Simulation summary

With PET-OMat-S (machine-learned potential), we obtain for orthorhombic H2KMnO5P (Pmn21) (remark: not the ground state; without LO-TO splitting) a highest phonon wavenumber at q = 0 (without LO–TO splitting) of 3447 cm⁻¹.
With B3PW91, we obtain for Cr(Al) (6-fold site) in sillimanite (Al2O5Si) (Pnma) (substitution level 1/8) a theoretical largest Eg near the Fermi energy of 5.227 eV, a theoretical gap between the highest occupied and lowest unoccupied levels of 5.227 eV, a M_tot per cell of 3 Bohr magnetons and a largest local spin magnetic moment μ_spin of 2.848 Bohr magnetons. In experiments on undoped Al2O5Si (Pnma), the band gap is 9.1 eV (single crystal, XPS valence edge plus core-level electron energy loss onset).
Calculations on neutral V(S) in cubic AsCu3S4 (P-43m) (32-site supercell) with BEEF-vdW yield an electronic density of states near the Fermi level (within about 0.4 eV) of 0.365 states/eV per atom.
With HSE12, we obtain for rhombohedral Ga4PtRu3 (R-3m) an electronic density of states near the Fermi level (within about 0.4 eV) of 0.182 states/eV per atom.
With DFT (r2SCAN), we obtain for Ni substituting for Pb in rock-salt PbTe (Fm-3m) (1 in 16) a substitution energy of 1.94 eV.
With hybrid DFT (HSE06), we obtain for the (110) tetragonal Ag4Pd5Zn surface (P4/mmm) (8.0 Å thick) a workfunction of 4.62 eV.
With HSE03, we obtain for the (010) orthorhombic ordered GaP0.2As0.6Sb0.2 surface (Imm2) (4.0 Å thick) an electron affinity (EA) of 3.56 eV.
Calculations on a neutral Ti vacancy (site 2 of 3) in HfTi3O8 (Cm) (36-atom cell) with DFT (PBEsol) yield a theoretical gap between the highest occupied and lowest unoccupied levels of 0.000 eV.